First-principles data

HSE06 gives an arsenic substitutional on bismuth in anti-K2NiF4-type Bi2Ca4O (sublattice concentration 1/10) a substitutional energy of -0.6 eV.
r²SCAN predicts that neutral hydrogen at an interstitial site in AsIn4NP2 in Pmm2 (periodic cell with 32 atoms) has a max. displacement of host atoms of 0.785 Å.
HSE06 predicts that a lead substitutional on gallium (site 2 of 4) in Ga3PSb2 in Pmm2 (sublattice concentration 1/12) has a calculated gap between the highest occupied and lowest unoccupied levels of 0.000 eV.
PBEsol predicts that a phosphorus substitutional on selenium (site 2 of 3) in Ba2SSe3 in P1 (sublattice concentration 1/18) has a cell spin magnetic moment of 1 μB and a maximum local spin moment of 0.256 μB.
SG4 gives Y2RhZn6 in P-3m1 a DOS within ~0.2 eV of EF of 0.607 states/eV per atom.
HSE12s predicts that the (0 1 0) face of Au3Mg2SnSr3 in Amm2 (20.2 Å thick film) has a calculated bandgap energy of 0.0 eV.
LDA gives a neutral vacancy on the hafnium sublattice (11-fold site) in BGe2Hf6 in P31m (periodic cell with 27 atoms) a DOS within ~0.4 eV of EF of 0.764 states/eV per atom.
r2SCAN+D3(BJ) predicts that the (10-10) surface of YPdZn in P-62m (18.7 Å film) has a calculated bandgap energy of 0.0 eV.
PBEsol predicts that Pd2Se3 in R-3c has a DOS within ~0.4 eV of EF of 0.498 states/eV per atom.
HSE06 gives a (110) film of BaSr2Zn (about 8 Å thick (on the ordered crystal's own axes), with K for the outermost Ba) a vacuum work function of 2.5 eV.
HSE06 gives a neutral vacancy on the selenium sublattice (site 1 of 4) in CdSe4TeZn4 in Cm (30 atoms per supercell, pure elements as reference) (remark: doubtful: it includes the strain energy of another functional's geometry) a formation energy of 3.3 eV.
HSE06 predicts that the (1 0 1) face of Al4Fe5W in P4/mmm (5.6 Å thick film) has a calculated bandgap energy of 0.0 eV.
HSE06 gives a neutral P vacancy (site 1 of 3) in Ga4Al2P3Sb3 in Pm (24-atom cell, from the pure elements) (remark: doubtful: it includes the strain energy of another functional's geometry) a formation energy of 3.5 eV.
HSE06 gives a lanthanum substitutional on calcium in CaHgO2 in P63/mmc (sublattice concentration 1/8) a calculated largest eigenvalue gap in the neighborhood of the Fermi level of 3.633 eV and a calculated gap between the highest occupied and lowest unoccupied levels of 0.000 eV.
optB86b-vdW gives a cadmium substitutional on mercury (site 2 of 3) in Hg3Se5Zn2 in Cm (sublattice concentration 1/9) (remark: doubtful: it includes the strain energy of another functional's geometry) a substitutional energy of -0.8 eV.
HSE06 predicts that a neutral I vacancy (site 1 of 3) in Rb2CoI4 in P21/m (28-atom cell) has a calculated gap between the highest occupied and lowest unoccupied levels of 1.447 eV, a cell spin magnetic moment of 11 μB and a maximum local spin moment of 2.545 μB.
HSE06 predicts that the (100) surface of TaGeSb in P4/nmm (9.3 Å film) has a calculated bandgap energy of 0.0 eV.
r²SCAN gives AlSeZr3 in Cmcm a unit-cell edge length a of 3.482 Å, a lattice parameter b of 12.88 Å, a c lattice constant of 9.592 Å, a mass density of 5.860 g/cm3, an avg. NN distance rNN of 2.665 Å and a mean nearest-neighbour (NN) distance of aluminum for a coordination number of 10 of 3.044 Å.
HSE06 predicts that a neutral Br vacancy (next to 3 V) in a sheet of V2CdBr6 (27-atom cell, from the pure elements) (remark: not the ground state; doubtful: it includes the strain energy of another functional's geometry) has a formation energy of 3.8 eV.
vdW-DF3-opt1 gives the (100) surface of ZrPd2Cu in Pmmn (9.1 Å film) a DOS within ~0.2 eV of EF of 0.545 states/eV per atom.
LDA predicts that Rh2Cu5 in P-1 has a DOS within ~0.4 eV of EF of 0.975 states/eV per atom.
SOGGA11 gives a neutral gold self-interstitial in Au7Pt in Fm-3m (periodic cell with 32 atoms) a DOS within ~0.4 eV of EF of 0.282 states/eV per atom.
PBEsol gives a (110)-oriented film of La8Zn (~8 Å slab cut parallel to the {100} planes of the cubic parent structure) a unit-cell edge length a of 4.947 Å, a lattice parameter b of 15.06 Å, an avg. NN distance rNN of 3.260 Å and an out-of-plane distance between the outermost atoms of 4.488 Å.
r²SCAN predicts that AgSSeY in P21 has a volume per atom of 23 Å³/atom.
Experiment gives SnPSe3 (Pc) a = 6.814, b = 7.717, c = 11.694 Å (single crystal, 173 K, single-crystal X-ray diffraction, on the paper's own axes). PBEsol predicts that SnPSe3 in Pc has a unit-cell edge length a of 6.813 Å, a lattice parameter b of 7.641 Å, a c lattice constant of 11.52 Å and a lattice parameter β (conventional cell) of 124.9 degrees.
GW (G0W0@r2SCAN) predicts that a neutral potassium antisite on the gold site in Au3KNa2P2 in R-3m (periodic cell with 32 atoms) has a calculated largest eigenvalue gap in the neighborhood of the Fermi level of 0.440 eV and a calculated gap between the highest occupied and lowest unoccupied levels of 0.440 eV.
r²SCAN predicts that a lithium substitutional on silver in Ag2Ba3 in R-3 (sublattice concentration 1/12) has a DOS within ~0.4 eV of EF of 1.010 states/eV per atom.
HSE03 predicts that the (0 0 1) face of BaCaSn in Pnma (14.3 Å thick film) (remark: doubtful: it includes the strain energy of another functional's geometry) has an E_surf of 0.6 J/m2.
HISS gives a neutral Cu interstitial in Ca2CuZn4Ge3 in P-4m2 (30-atom cell) a DOS within ~0.4 eV of EF of 0.187 states/eV per atom.
r2SCAN+SOC predicts that AlCuV in P4/nmm has a DOS within ~0.4 eV of EF of 0.539 states/eV per atom.
PBEsol predicts that the (1 1 0) face of Al2CuNi3 in P4/mmm (4.1 Å thick film) has an E_surf of 1.8 J/m2.
vdW-DF2 gives an arsenic substitutional on aluminum (site 2 of 2) in D022 Al3Ta (sublattice concentration 1/27) a DOS within ~0.4 eV of EF of 0.266 states/eV per atom.